1. nickel oxide NiO (Fm3̄m, cubic), pressurized to 5 GPa: DFT-PBE (remark: doubtful) unit cell dimension a 4.129 Å, crystal density 7.046 g/cm3, average nearest-neighbour interatomic distance 2.065 Å, shortest O–X distance (X in the first shell) 2.065 Å, largest O–ligand distance in the first coordination shell 2.065 Å, ΔV/V0 -2.258 %; vs observed: NiO (NaCl type, Fm-3m) at ambient pressure: a = 4.18 Å (phase in directionally solidified NiO-Gd2O3 eutectic, X-ray diffraction); NiO (fcc, Fm-3m) at ambient pressure: density 6.72 g/cm³
2. zinc telluride ZnTe (P6₃mc, hexagonal), -1% biaxial strain parallel to (0001): DFT-PBEsol relative change in the (0001) interplanar spacing 0.562 %
3. potassium copper arsenide K₂CuAs (Cmcm, orthorhombic), pressurized to 4.5 GPa: DFT-PBEsol effective mass of electrons 0.33 mₑ
4. SnCd₄S₃Te₂ (I4mm, tetragonal): DFT-r2SCAN E_f -0.5 eV atom⁻¹
5. Ca₄PNbS₈ (C2/m, monoclinic): DFT-PBE crystal density 2.818 g/cm3, average nearest-neighbour interatomic distance 2.519 Å, unit cell dimension a 15.02 Å, lattice parameter b 4.728 Å, unit-cell parameter c 9.401 Å, lattice parameter β (conventional cell) 107.4 °
6. wurtzite BeS, pressurized to 5 GPa: DFT-PBE (remark: without LO-TO splitting) highest-frequency Γ mode without LO–TO splitting 630 cm^-1
7. ScHF (F-43m): DFT-PBE electronic DOS in a window of about ±0.2 eV centered on the Fermi energy 0.611 states/eV per atom, average vF 2.863 10⁵ m/s, arithmetic mean of the Voigt and Reuss shear moduli 32.26 GPa, Young's modulus E in the Hill approximation 87.00 GPa, elastic tensor component C11 143.2 GPa, elastic tensor component C12 71.87 GPa
8. Cd₅MgS₃Te₃ (Pm, monoclinic): DFT (LDA) calculated electronic band gap 0.4 eV
9. cubic perovskite TaNaO₃, +1.5% axial strain in the [001] direction: DFT-PBE crystal density 6.552 g/cm3, average nearest-neighbour interatomic distance 2.159 Å, shortest Na–X distance (X in the first shell) 2.810 Å, largest Na–ligand distance in the first coordination shell 2.834 Å, ⟨ε⊥⟩ -0.201 %; vs observed: unstrained TaNaO3 (Pnma): density 7.127 g/cm³ (single crystal)
10. CoNi5Cu2Al8 (Cmmm): PET-OMat-S (machine-learned potential) E_f -0.5 eV atom⁻¹
11. ReWS₃Te (P3m1, trigonal): PBE+D3(BJ) electronic DOS in a window of about ±0.2 eV centered on the Fermi energy 0.446 states/eV per atom, spin polarization near EF 5.42 %, largest on-site spin moment 0.232 μ_B
12. ScGe2SbTe5 (P3m1), +2.4% biaxial strain in the (0001) plane: GLLB-SC calculated electronic band gap 0.6 eV
13. Hg-In compound HgIn (R3̄m, rhombohedral), -1.5% biaxial strain parallel to (0001): PET-OMAD-S (machine-learned potential) volume 24 Å3/atom; vs observed: unstrained HgIn (R-3m): volume 24.12 Å³/atom (diffraction)
14. ordered Al₀.₂₅Ga₀.₇₅N (Cm, monoclinic), +3% [001]/[010] shear strain: GFN1-xTB (tight binding) energy difference ΔE with respect to the unstrained lattice 1.953 meV per atom, τ 1.625 GPa
15. Bi₃As₃Te₄Se₂ (P3m1, trigonal): PBE+D3(BJ) E_f -0.1 eV atom⁻¹
16. yttrium scandium indium nitride YScInN₃ (Cm, monoclinic): PET-OMat-S (machine-learned potential) bulk modulus K 163 GPa
17. AlGa₂B₃N₆ (Amm2, orthorhombic): PBE+D3(BJ) calculated electronic band gap 2.4 eV
18. Ni-W compound NiW (P4/mmm, tetragonal), +2.4% [100]/[001] shear strain: DFT-PBEsol calculated electronic band gap 0.0 eV
19. ordered ReS₁.₅Se₀.₅ (P3̄m1, trigonal): PBE+D3(BJ) electronic DOS in a window of about ±0.4 eV centered on the Fermi energy 0.707 states/eV per atom
20. cobalt germanide Co₇Ge₄ (P6̄m2, hexagonal), +1.5% biaxial strain parallel to (0001): AM05 net magnetic moment μ 0.3 μ_B/atom
21. GaIn₂P₂As (P3m1, trigonal): DFT-PBEsol unit cell dimension a 4.100 Å, unit-cell parameter c 10.10 Å, crystal density 4.928 g/cm3, average nearest-neighbour interatomic distance 2.470 Å
22. VAsH (P3m1, trigonal): PBE+D3(BJ) calculated electronic band gap 0.0 eV
23. ordered MoSe₁.₅Te₀.₅ (P3m1, trigonal), -2.4% biaxial strain parallel to (0001): DFT-PBE effective mass of electrons 0.45 mₑ
24. InBaBO₃F₂ (P6̄2c, hexagonal): PBE+D3(BJ) (remark: doubtful; without LO-TO splitting) highest-frequency Γ mode without LO–TO splitting 1247 cm^-1